Simulation summary

1. Br4Cl2In2Pd (#139): r²SCAN-L formation energy from the elements -0.72 eV atom⁻¹
2. TaRhCoZn (I-4m2): BLYP (remark: doubtful: it includes the strain energy of another functional's geometry) formation energy from the elements -0.31 eV atom⁻¹
3. ordered RuCoSi0.75Ge0.25 (#6): PBEsol formation energy from the elements -0.36 eV atom⁻¹
4. O6PbV2 (#162): RPA@r²SCAN formation energy from the elements -2.07 eV atom⁻¹ [experiment: O6PbV2 (Pnma): formation enthalpy = -1842 kJ/mol (room-temperature solution calorimetry)]
5. ordered Mg0.4Zn0.6S0.2Te0.8 (#160): LDA (remark: doubtful: it includes the strain energy of another functional's geometry) formation energy from the elements -0.50 eV atom⁻¹
6. AgAuCuSn2 (#156): LDA formation energy from the elements 0.08 eV atom⁻¹
7. IrGa (P63/mmc): TM formation energy from the elements -0.12 eV atom⁻¹ [experiment: IrGa (Pm-3m): formation enthalpy = -86.6 kJ/mol (298 K, direct synthesis calorimetry)]
8. AlCdSSb (#160): PBEsol formation energy from the elements -0.42 eV atom⁻¹
9. As2In4NSb (#115): HSE06 (remark: doubtful: it includes the strain energy of another functional's geometry) formation energy from the elements -0.05 eV atom⁻¹
10. CGePb (#164): rev-vdW-DF2 formation energy from the elements 0.87 eV atom⁻¹
11. Al5IrPdSr (#44): LDA (remark: doubtful: it includes the strain energy of another functional's geometry) formation energy from the elements -0.67 eV atom⁻¹
12. C2H7ClN4O4Te (P-1): MACE-MPA-0+D3(BJ) (machine-learned potential) formation energy from the elements -0.35 eV atom⁻¹
13. ordered PbS0.4Se0.4Te0.2 (#12): SOGGA (remark: doubtful: it includes the strain energy of another functional's geometry) formation energy from the elements -0.45 eV atom⁻¹
14. Ge6SSe2Te3 (#12): PBEsol formation energy from the elements -0.15 eV atom⁻¹
15. Pb2SnZnTe4 (Pm): r2SCAN formation energy from the elements -0.34 eV atom⁻¹
16. GePt3 (#74): r2SCAN formation energy from the elements -0.31 eV atom⁻¹
17. GaPd2RhSc4 (#166): MACE-MPA-0 (machine-learned potential) formation energy from the elements -0.86 eV atom⁻¹
18. ordered CsMg0.5Cd0.5AgS2 (#21): PBEsol formation energy from the elements -0.87 eV atom⁻¹
19. C2HgN2Se2 (#14): r²SCAN+D3(BJ) formation energy from the elements 0.35 eV atom⁻¹
20. Ag2GeS3 (#1): r2SCAN (remark: doubtful: it includes the strain energy of another functional's geometry) formation energy from the elements -0.15 eV atom⁻¹ [experiment: Ag2GeS3 (Cmc21): formation enthalpy = -198 kJ/mol (298 K, EMF)]
21. As3Gd2Ir4Mn (#115): PBEsol formation energy from the elements -0.68 eV atom⁻¹
22. GeO4Sr2 (#139): RPA@r²SCAN (remark: doubtful: it includes the strain energy of another functional's geometry) formation energy from the elements -2.73 eV atom⁻¹
23. NbIr2 (C2/m): BEEF-vdW formation energy from the elements -0.42 eV atom⁻¹
24. CuAlTe2 (Ama2): PBEsol formation energy from the elements -0.26 eV atom⁻¹